Calculated properties

Within HSEsol, rhombohedral magnesium cyanamide (space group R-3m) is found to have a calculated E_g of 5.02 eV.
wurtzite AlN (space group P63mc) (+0.5% biaxial strain in the (0001) plane) was studied in GGA-PBEsol, where its calculated E_g equals 3.97 eV. When unstrained AlN (adamantine, P63mc) is measured, the band gap is 6.2 eV (300 K).
Within HSE06@PBE, cubic ordered K0.25Na0.75Cl (space group Pm-3m) is found to have a calculated E_g of 6.18 eV.
Within GGA-PBEsol, trigonal In2AlN3 (space group P3m1) is found to have a calculated E_g of 0.29 eV.
fluorite-type lanthanum dihydride (space group Fm-3m) (under biaxial strain of +1% in the (001) plane, other dimensions fixed) was studied in r²SCAN, where its calculated E_g equals 0.00 eV. In the lab, unstrained LaH2 (Fm-3m) shows a band gap of 0 eV (a metal, no gap).
Within GGA-PBEsol, monoclinic ordered Ta0.5Nb0.5Mo (space group P2/m) is found to have a calculated E_g of 0.00 eV.
Within GW (G0W0 from PBE), wurtzite gallium nitride (space group P63mc) (biaxially strained by +1.6% in the (11-20) plane) is found to have a calculated E_g of 2.80 eV. In experiments on unstrained GaN (wurtzite, P63mc), the band gap is 3.5 eV.
tetragonal In2NAs (space group P-4m2) was studied in GGA-PBEsol, where its calculated E_g equals 0.00 eV.
Within WC, half-Heusler MgPdSb is found to have a calculated E_g of 0.00 eV.
Within GW (G0W0 from PBE), ZnO (space group F-43m) (+1.5% biaxial strain in the (001) plane) is found to have a calculated E_g of 1.72 eV. Experiment gives unstrained ZnO (zinc blende, F-43m) a band gap of 3.27 eV.
BeHgS2 (space group R3m) was studied in GGA-PBE, where its calculated E_g equals 0.97 eV.
rhombohedral K4ZnAs2 (space group R-3m) (under biaxial strain of +2% in the (0001) plane, other dimensions fixed) was studied in HSE06@PBE, where its calculated E_g equals 1.29 eV.
Within HSEsol, antifluorite lithium selenide (space group Fm-3m) (at a pressure of 2 GPa) is found to have a calculated E_g of 3.69 eV.
rhombohedral silver nitrate (space group R-3c) (in the NaNO3 lattice) was studied in LAK, where its calculated E_g equals 1.75 eV.
Within LDA, rock-salt lead selenide (remark: doubtful: the gap is so narrow that the bands may be crossed or inverted) is found to have a calculated E_g of 0.04 eV. When PbSe (Fm-3m) is measured, the band gap is 0.26 eV (rocksalt, direct).
Within HSE06@PBE, CaMg2As2 (space group P-3m1) (at 3 GPa) is found to have a calculated E_g of 1.85 eV.
rhombohedral ZrSiC2 (space group R3m) was studied in PBE0, where its calculated E_g equals 2.41 eV.
Within HSE, rhombohedral KScTe2 (space group R-3m) is found to have a calculated E_g of 1.53 eV.
beta-lithium nitride (-1.5% strain applied along the [1-100] axis) was studied in GLLB-SC, where its calculated E_g equals 3.42 eV. Experiment gives unstrained Li3N (P6/mmm) a band gap of 2.2 eV (300 K).
Within LDA, HfTiNi2Sn2 (space group P-4m2) is found to have a calculated E_g of 0.44 eV.
trigonal ordered Sc0.5Al0.5N (space group P3m1) was studied in PBE0, where its calculated E_g equals 5.26 eV.
body-centered tetragonal indium (biaxially strained by +0.5% in the (110) plane) was studied in GGA-PBEsol, where its calculated E_g equals 0.00 eV. In experiments on unstrained In (I4/mmm), the band gap is 0 eV (a metal, no gap).
Within PBE0@PBE, B1 lithium chloride is found to have a calculated E_g of 8.57 eV. As measured, it has an optical gap of 8.6 eV (lowest absorption peak).
w-boron nitride (space group P63mc) (under biaxial strain of +2% in the (10-10) plane, other dimensions fixed) was studied in HSE06@PBE, where its calculated E_g equals 6.55 eV. As measured, unstrained BN (h-BN, P63/mmc) has a band gap of 6.1 eV.
tetragonal aluminium phosphate (space group I-4) was studied in GW (G0W0 from PBEsol), where its calculated E_g equals 9.02 eV. In experiments on AlPO4 (phase not stated), the optical gap is 8.1 eV.
alpha-gallium(III) oxide (space group R-3c) (at a pressure of 6 GPa) was studied in GLLB-SC, where its calculated E_g equals 5.21 eV. In the lab, Ga2O3 (α, corundum, R-3c) at ambient pressure shows a band gap of 5.1 eV.
cubic YCd (space group Pm-3m) was studied in BLYP, where its calculated E_g equals 0.00 eV.
Within LDA, tetragonal MgZn2O3 (space group I-4m2) (biaxially strained by -1% in the (100) plane) is found to have a calculated E_g of 1.36 eV. In the lab, MgZn2O3 (alloy, P63mc) shows a band gap of 3.99 eV (film, optical transmission).
rutile MgF2 (space group P42/mnm) (+1% uniaxial strain along [001]) was studied in HSE, where its calculated E_g equals 9.28 eV. Measurements on unstrained MgF2 (P42/mnm) find an optical gap of 11.8 eV (single crystal, approximate one-photon absorption edge).
Within r²SCAN, tetragonal NaZnAs (space group P4/nmm) is found to have a calculated E_g of 0.96 eV.
delta-HAlO2 (space group Pmn21) was studied in GGA-PBE, where its calculated E_g equals 6.15 eV.
Within HSE06@PBE, cubic K3Bi (space group Fm-3m) (at 1.5 GPa) is found to have a calculated E_g of 1.08 eV.